Crystal	Symmetry	System	Theory	Remark	Result	measured
Pb2Sn4S3Se3 (10-10)	P-3m1	3.6 Å film	DFT (r2SCAN)	-	average nearest-neighbor distance ⟨d_NN⟩ 2.620 Å; z_max − z_min of the slab's atomic positions 3.105 Å; closest atom–atom distance 2.448 Å	-
carbon nitride imide (HC2N3)	-	neutral N(i), 48-atom cell	optB86b-vdW	-	net spin magnetization integrated over the cell 1 μB; maximum site-projected spin moment 0.486 μB	-
Sc5Si3	P63/mcm	-	DFT (r2SCAN)	-	unit-cell edge length a 7.887 Å; unit-cell edge length c 5.834 Å	a = 7.861, c = 5.812 Å (cell quoted from ICSD entry 23932)
ordered Mg0.5Zn0.5S	Pmn21	-	DD-RSH-CAM	-	theoretical largest energy gap near the Fermi level 4.752 eV; theoretical gap between the highest occupied and lowest unoccupied levels 4.752 eV	-
Sn3Si11	I-4m2	-	DFT (r2SCAN)	-	unit-cell edge length a 4.004 Å; unit-cell edge length c 39.99 Å	-
Y2Pt4InGe3	C222	-	DFT (r2SCAN)	-	D(E) averaged from about 0.4 eV below to about 0.4 eV above E_F 0.506 states/eV per atom	-
HfNi2Te3 (110)	C2/m	11.2 Å film	hybrid DFT (HSE06)	-	D(E) averaged from about 0.2 eV below to about 0.2 eV above E_F 0.256 states/eV per atom	-
MgBeZn2Te4	P3m1	-	MACE-MPA-0 (machine-learned potential)	-	lowest optical phonon frequency at Γ (imaginary shown as negative) 32.90 cm^-1	-
ordered In0.25Ga0.75Se	-	neutral V(Ga) (site 1 of 3) in a sheet, 32-atom cell	DFT (r2SCAN)	doubtful	net spin magnetization integrated over the cell 0.488 μB; maximum site-projected spin moment 0.020 μB	-
AuCoS2 (10-10)	R-3m	3.8 Å film	hybrid DFT (HSE06)	-	theoretical band gap 0.00 eV	-
HfTaIr6	Fm-3m	-	AM05	-	D(E) averaged from about 0.4 eV below to about 0.4 eV above E_F 0.554 states/eV per atom	-
CaMgIn	P31m	neutral Ca(Mg), 27-atom cell	r2SCAN-L	-	D(E) averaged from about 0.4 eV below to about 0.4 eV above E_F 0.594 states/eV per atom	-